Simulation summary

r2SCAN shifted to the HSE06 gap run on Mg3Mo2O8(OH)2 (P2_1/c) finished: refractive index at 589 nm (at 4° from a) = 1.86, refractive index at 589 nm (nearly perpendicular to the ab plane) = 1.86, refractive index at 589 nm (along b) = 1.89
r2SCAN+rVV10 shifted to the HSE06 gap run on RbBiMgTe3 (P2_1/m) finished: refractive index at 589 nm (at 12° from c) = 3.09, refractive index at 589 nm (at 30° from a) = 3.58, refractive index at 589 nm (along b) = 4.08
r2SCAN shifted to the HSE06 gap run on ordered Cd0.5Zn0.5O (Pc) finished: refractive index at 589 nm (at 17° from a) = 2.24, refractive index at 589 nm (along b) = 2.35, refractive index at 589 nm (at 18° from c) = 2.46
r2SCAN+rVV10 shifted to the HSE06 gap run on C14H13BrO3 (P-1) finished: refractive index at 589 nm (at 41° from c) = 1.62, refractive index at 589 nm (at 19° from a) = 1.80, refractive index at 589 nm (at 31° from b) = 1.86
r2SCAN+rVV10 shifted to the HSE06 gap run on AuSbSe (Pca2_1) finished: refractive index at 589 nm (along a) = 3.12, refractive index at 589 nm (along b) = 5.08, refractive index at 589 nm (along c) = 5.10
r2SCAN+rVV10 shifted to the HSE06 gap run on C26H10F8 (P-1) finished: refractive index at 589 nm (at 4° from a) = 1.53, refractive index at 589 nm (at 17° from b) = 2.10, refractive index at 589 nm (nearly perpendicular to the ab plane) = 2.52
r2SCAN+rVV10 shifted to the HSE06 gap run on CsTbCdCl6 (P312) finished: refractive index at 589 nm (across c) = 1.68, refractive index at 589 nm (along c) = 1.67
r2SCAN+rVV10 shifted to the HSE06 gap run on Tl2CdSiTe4 (I-42m) finished: refractive index at 589 nm (across c) = 3.83, refractive index at 589 nm (along c) = 4.14
r2SCAN+rVV10 shifted to the HSE06 gap run on SrAg2NpBr8 (P-1) finished: refractive index at 589 nm (at 33° from b) = 2.02, refractive index at 589 nm (at 23° from c) = 2.11, refractive index at 589 nm (at 43° from a) = 2.34
r2SCAN shifted to the HSE06 gap run on ThMnPN (P4/nmm) finished: refractive index at 589 nm (across c) = 4.01, refractive index at 589 nm (along c) = 3.44
r2SCAN+rVV10 shifted to the HSE06 gap run on SrAg2RuCl8 (P-1) finished: refractive index at 589 nm (at 22° from c) = 1.75, refractive index at 589 nm (at 32° from b) = 1.94, refractive index at 589 nm (at 23° from a) = 2.32
r2SCAN shifted to the HSE06 gap run on Tl2Ag2NpS4 (C2/m) finished: refractive index at 589 nm (at 8° from c) = 3.05, refractive index at 589 nm (along b) = 3.16, refractive index at 589 nm (nearly perpendicular to the bc plane) = 3.48
r2SCAN+rVV10 shifted to the HSE06 gap run on Pb(AsF6)F (P-1) finished: refractive index at 589 nm (at 24° from b) = 1.63, refractive index at 589 nm (at 56° from c) = 1.65, refractive index at 589 nm (at 27° from a) = 1.65
r2SCAN+rVV10 shifted to the HSE06 gap run on ordered HgIn0.5Al0.5Cl2 (Cm) finished: refractive index at 589 nm (along a) = 2.26, refractive index at 589 nm (perpendicular to the ab plane) = 2.17, refractive index at 589 nm (along b) = 2.76
r2SCAN+U shifted to the HSE06 gap run on CeInSn2Br8 (P2/m) finished: refractive index at 589 nm (at 39° from a) = 2.09, refractive index at 589 nm (at 41° from c) = 2.12, refractive index at 589 nm (along b) = 2.12
r2SCAN shifted to the HSE06 gap run on Ag2CuTaS4 (Pmn2_1) finished: refractive index at 589 nm (along a) = 3.18, refractive index at 589 nm (along b) = 3.09, refractive index at 589 nm (along c) = 3.33
r2SCAN+U shifted to the HSE06 gap run on NaBa2Ni3O6 (C2/m) finished: refractive index at 589 nm (nearly perpendicular to the ab plane) = 2.49, refractive index at 589 nm (along b) = 2.28, refractive index at 589 nm (at 6° from a) = 2.58
r2SCAN shifted to the HSE06 gap run on Ba5Zr2N6 (C2/c) finished: refractive index at 589 nm (at 15° from c) = 2.50, refractive index at 589 nm (at 21° from a) = 2.56, refractive index at 589 nm (along b) = 2.59
r2SCAN+U+rVV10 shifted to the HSE06 gap run on scacchite (MnCl2) (R-3m) finished: refractive index at 589 nm (across c) = 1.86, refractive index at 589 nm (along c) = 1.81 [measured: refractive index 1.708 (powder, at 589 nm, in the basal plane, grain immersion in white light), refractive index 1.622 (powder, at 589 nm, along c, grain immersion in white light)]
r2SCAN shifted to the HSE06 gap run on LiGaGeO4 (R-3) finished: refractive index at 589 nm (across c) = 1.69, refractive index at 589 nm (along c) = 1.71
r2SCAN shifted to the HSE06 gap run on La3NiInS7 (P6_3) finished: refractive index at 589 nm (across c) = 2.56, refractive index at 589 nm (along c) = 2.61
r2SCAN+U shifted to the HSE06 gap run on Bi2CoTiO6 (Pm) finished: refractive index at 589 nm (at 14° from a) = 2.33, refractive index at 589 nm (along b) = 2.40, refractive index at 589 nm (at 15° from c) = 2.42
r2SCAN shifted to the HSE06 gap run on Bi2CmO4Br (P4/mmm) finished: refractive index at 589 nm (across c) = 2.38, refractive index at 589 nm (along c) = 2.28
r2SCAN+rVV10 shifted to the HSE06 gap run on C24H24Cl2CuN8O10 (P-1) finished: refractive index at 589 nm (at 30° from a) = 1.52, refractive index at 589 nm (at 37° from c) = 1.88, refractive index at 589 nm (at 27° from b) = 2.01
r2SCAN+rVV10 shifted to the HSE06 gap run on RbNa2SbCl6 (R3) finished: refractive index at 589 nm (across c) = 1.88, refractive index at 589 nm (along c) = 1.85
r2SCAN+rVV10 shifted to the HSE06 gap run on BaGaBi (P3m1) finished: refractive index at 589 nm (across c) = 4.07, refractive index at 589 nm (along c) = 4.13
r2SCAN+rVV10 shifted to the HSE06 gap run on K2NpO2Br4 (C2/m) finished: refractive index at 589 nm (at 41° from c) = 1.77, refractive index at 589 nm (at 41° from a) = 1.87, refractive index at 589 nm (along b) = 1.92
r2SCAN+rVV10 shifted to the HSE06 gap run on Ge(SO4)2·2H2O (P2_1/c) finished: refractive index at 589 nm (at 24° from c) = 1.63, refractive index at 589 nm (along b) = 1.66, refractive index at 589 nm (at 42° from a) = 1.67
r2SCAN+rVV10 shifted to the HSE06 gap run on RbNbOBr4 (C2) finished: refractive index at 589 nm (along b) = 2.02, refractive index at 589 nm (perpendicular to the ab plane) = 2.29, refractive index at 589 nm (along a) = 2.40
r2SCAN shifted to the HSE06 gap run on RbNaNiAs2 (Cmcm) finished: refractive index at 589 nm (along a) = 3.90, refractive index at 589 nm (along b) = 3.77, refractive index at 589 nm (along c) = 4.85
r2SCAN shifted to the HSE06 gap run on SrTi(AsO4)2 (C2/m) finished: refractive index at 589 nm (along b) = 1.85, refractive index at 589 nm (at 27° from c) = 1.87, refractive index at 589 nm (at 31° from a) = 1.91
r2SCAN+rVV10 shifted to the HSE06 gap run on Ca4NBr5 (C2/m) finished: refractive index at 589 nm (perpendicular to the ab plane) = 1.96, refractive index at 589 nm (along a) = 1.97, refractive index at 589 nm (along b) = 1.97